Q: What does TM give for NiAs-type MgTe [P63/mmc]?
A: The calculated energy gap is 0.99 eV.
Experiment gives MgTe (F-43m) a band gap of 3.67 eV (2 K).

Task: estimate the rSCAN result for InBrI$_2$ [Cm].
Answer: calculated energy gap 2.11 eV

Task: estimate the hybrid DFT (HSE06) result for SrYAgSeTe2 [Cmcm].
Answer: calculated energy gap 1.63 eV

Q: What does LAK give for MgZn$_2$O$_3$ [I4/mmm]?
A: The calculated energy gap is 2.36 eV.
Experimentally, MgZn2O3 (alloy, P63mc) has a band gap of 3.99 eV (film, optical transmission).

Task: estimate the hybrid DFT (HSE06) result for Ca2Cd3Se4Te [Cm] (+1.5% uniaxial strain along [100]).
Answer: calculated energy gap 1.34 eV

Task: estimate the hybrid DFT (HSE06) result for Ba2CaB2Te2Se4 [P-1].
Answer: calculated energy gap 2.12 eV

Q: What does hybrid DFT (HSE06) give for AuAlS$_2$ [R$\bar{3}$m] ((0001) in-plane biaxial strain of -1%)?
A: The calculated energy gap is 2.42 eV.

Q: What does M08-HX give for hexagonal MoTe$_2$ (uniaxial strain ∥ [11$\bar{2}$0]: -0.5%)?
A: The calculated energy gap is 2.99 eV.
Measurements on unstrained MoTe2 (P63/mmc) find a band gap of 1.0 eV (indirect, bulk).

Task: estimate the DSH result for TaAsO$_5$ [P4/nmm] (uniaxial strain ∥ [110]: -2.4%).
Answer: calculated energy gap 6.96 eV

Q: What does r2SCANh give for HfGe$_3$O$_8$ [C2/m]?
A: The calculated energy gap is 3.69 eV.

Task: estimate the HISS result for CaZn [P4/mmm] (in the unit cell of EuZn).
Answer: calculated energy gap 0.00 eV

Task: estimate the SOGGA result for YBiO$_4$ [I4$_1$/amd].
Answer: calculated energy gap 0.96 eV

Task: estimate the HSEsol result for Rb$_2$Cu$_2$SeTe [P$\bar{6}$m2].
Answer: calculated energy gap 0.72 eV

Q: What does DFT-PBEsol give for Sc2ZnAl3 [R-3m]?
A: The calculated energy gap is 0.00 eV.

Q: What does r2SCAN+SOC give for TiRh$_2$ [Cmmm] (+1% (001) biaxial strain, out-of-plane dimension fixed)?
A: The calculated energy gap is 0.00 eV.

Q: What does DD-r2SCANH give for RbClF [I4/mmm] (in the unit cell of CsClF)?
A: The calculated energy gap is 7.20 eV.

Q: What does DFT (LDA) give for Ba$_2$CdB$_2$O$_6$ [C2/m] (uniaxial strain ∥ [010]: +2%)?
A: The calculated energy gap is 3.42 eV.

Task: estimate the GAM result for Li$_3$AsO$_4$ [I$\bar{4}$2m].
Answer: calculated energy gap 4.33 eV

Task: estimate the DFT-PBEsol result for Zn$_2$GeSiN$_4$ [I$\bar{4}$] ((001) in-plane biaxial strain of -1%).
Answer: calculated energy gap 2.61 eV

Task: estimate the PBE0 result for LuZn$_3$InO$_6$ [R3m].
Answer: calculated energy gap 3.42 eV

Q: What does hybrid DFT (HSE06) give for Sn$_3$Se$_4$ [Pbam]?
A: The calculated energy gap is 0.00 eV.

Task: estimate the GW (G0W0@HSE06) result for Cs$_2$KZrOF$_5$ [I4mm].
Answer: calculated energy gap 8.05 eV

Q: What does hybrid DFT (HSE06) give for BaPt$_2$As [I$\bar{4}$2d] (uniaxial strain ∥ [110]: -3%)?
A: The calculated energy gap is 0.00 eV.

Q: What does hybrid DFT (HSE06) give for Cu$_2$CdGeSe$_4$ [I$\bar{4}$] (in the unit cell of Cu$_2$ZnGeSe$_4$)?
A: The calculated energy gap is 1.17 eV.
Measurements on unstrained Cu2CdGeSe4 (I-42m) find a band gap of 1.29 eV (300 K).